First-principles data

Calculations on Cs$_4$CrSe$_4$ [I$\bar{4}$2m] (lattice parameters set to Cs$_4$CrTe$_4$ values) with MGGAC yield a magnetic moment of 0.2 Bohr magnetons per atom.
With hybrid DFT (HSE06), we obtain for LuNiO3 [Pnma] (+2.25% shear strain between [010] and [100]) a magnetic moment of 0.2 Bohr magnetons per atom.
Measurements on unstrained FeCo2Ge (Fm-3m) find a saturation moment per atom of 1.42 μB (polycrystal, saturation magnetisation at 5 K). With DFT (r2SCAN), we obtain for Heusler FeCo2Ge [Fm-3m] (+2% biaxial strain in the (001) plane) a magnetic moment of 1.5 Bohr magnetons per atom.
With DFT (PBEsol), we obtain for ordered Cr$_4$In$_{0.5}$Ga$_{0.5}$ [P4/m] (shear strain of +1.5% between the [110] and [001] directions) a magnetic moment of 0.0 Bohr magnetons per atom.
Calculations on Fe$_5$Co$_2$Ni [P4/mmm] with DFT (PBEsol) yield a magnetic moment of 2.2 Bohr magnetons per atom.
With MS0, we obtain for MoGaOF$_2$ [P4/mmm] (remark: doubtful) a magnetic moment of 0.2 Bohr magnetons per atom.
With PBEsol+SOC, we obtain for Cs$_2$LiMnCl$_6$ [Fm$\bar{3}$m] a magnetic moment of 0.4 Bohr magnetons per atom.
Calculations on CoPd$_2$Zn [P4mm] (+1.5% (001) biaxial strain, out-of-plane dimension fixed) with DFT (LDA) yield a magnetic moment of 0.4 Bohr magnetons per atom.
Calculations on LaFe$_2$Ga [P6$_3$/mmc] (FM spin arrangement) with hybrid DFT (HSE06) yield a magnetic moment of 1.1 Bohr magnetons per atom.
With hybrid DFT (HSE06), we obtain for PuRu [Pm$\bar{3}$m] (+2.4% [110] uniaxial strain) (remark: doubtful) a magnetic moment of 2.3 Bohr magnetons per atom.
With vdW-DF2, we obtain for NiGaSi2O6 [R3] (R3 order with 50% unlike pairs) a magnetic moment of 0.2 Bohr magnetons per atom.
Calculations on Mo3Fe [Pm-3n] (on the lattice of V3Fe) with r²SCAN+rVV10 yield a magnetic moment of 0.6 Bohr magnetons per atom.
With DFT (r2SCAN), we obtain for Mn$_2$RuPd$_6$ [Fmmm] (remark: doubtful) a magnetic moment of 0.7 Bohr magnetons per atom.
Calculations on UFeS3 [Cmcm] (+2.4% uniaxial strain along [001], other dimensions held) with DFT (PBEsol) yield a magnetic moment of 0.4 Bohr magnetons per atom.
With mBEEF, we obtain for YFe4Cu3O12 [Im-3] (spins up-up-down-down) a magnetic moment of 0.0 Bohr magnetons per atom.
With DFT (PBEsol), we obtain for PuIn$_3$ [P4/mmm] (+0.8% (001) biaxial strain) (remark: not the ground state) a magnetic moment of 0.0 Bohr magnetons per atom.
With DFT (LDA), we obtain for VBiO$_3$ [Pm$\bar{3}$m] (lattice parameters set to AlBiO$_3$ values) a magnetic moment of 0.0 Bohr magnetons per atom.
With SCAN, we obtain for MnSi$_2$ [Fm$\bar{3}$m] a magnetic moment of 0.7 Bohr magnetons per atom.
With DFT (PBEsol), we obtain for TiFe$_4$Ir [F$\bar{4}$3m] (-2.4% [001] uniaxial strain) a magnetic moment of 1.1 Bohr magnetons per atom.
Calculations on Rh$_4$Pt$_6$NiRu [P$\bar{1}$] with DFT (PBEsol) yield a magnetic moment of 0.1 Bohr magnetons per atom.
In the lab, unstrained PtNi3 (Cu3Au type (L1_2), ordered, Pm-3m) shows a saturation moment per atom of 0.38 μB (annealed, ordered; extrapolated to 0 K). Calculations on L12 PtNi$_3$ [Pm$\bar{3}$m] (+1% (111) biaxial strain) with DFT (r2SCAN) yield a magnetic moment of 0.7 Bohr magnetons per atom.
With DFT (PBEsol), we obtain for FeSbO$_4$ [I4$_1$/a] (pressurized to 6 GPa) a magnetic moment of 0.8 Bohr magnetons per atom.
With BEEF-vdW, we obtain for Fe7Co3PdNi3 [P4mm] a magnetic moment of 1.8 Bohr magnetons per atom.
Calculations on alpha-O (input structure in space group C2/m) with OFR2 yield a magnetic moment of 1.0 Bohr magnetons per atom.
With hybrid DFT (HSE06), we obtain for U$_2$PN$_2$ [I4/mmm] a magnetic moment of 0.6 Bohr magnetons per atom.
Calculations on HfFe$_6$Ge$_6$ [P6/mmm] (-2.4% (10$\bar{1}$0) biaxial strain, out-of-plane dimension fixed) with BLYP yield a magnetic moment of 0.6 Bohr magnetons per atom.
As measured, Y2Fe17 (R-3m) has a saturation moment per atom of 1.768 μB (powder, 4.2 K, vibrating sample magnetometer). Calculations on Y$_2$Fe$_{17}$ [R$\bar{3}$m] with hybrid DFT (HSE06) yield a magnetic moment of 2.3 Bohr magnetons per atom.
Calculations on KNaMnCl$_6$ [P312] with DFT (LDA) yield a magnetic moment of 0.3 Bohr magnetons per atom.
With vdW-DF-C09, we obtain for RhSeSO$_8$ [Cm] a magnetic moment of 0.1 Bohr magnetons per atom.
In experiments on unstrained Ni (Fm-3m), the saturation moment per atom is 0.606 μB (at absolute zero). Calculations on Ni [Fm$\bar{3}$m] (+1.5% (110) biaxial strain) with LDA (VWN) yield a magnetic moment of 0.6 Bohr magnetons per atom.
Calculations on C$_{14}$H$_{24}$N$_2$NiO$_{15}$P$_4$ [C2/c] with r²SCAN+rVV10 yield a magnetic moment of 0.0 Bohr magnetons per atom.
With DFT (PBEsol), we obtain for MnPt$_3$Ni$_4$ [P4/mmm] (+0.5% (001) biaxial strain) (remark: not the ground state) a magnetic moment of 0.8 Bohr magnetons per atom.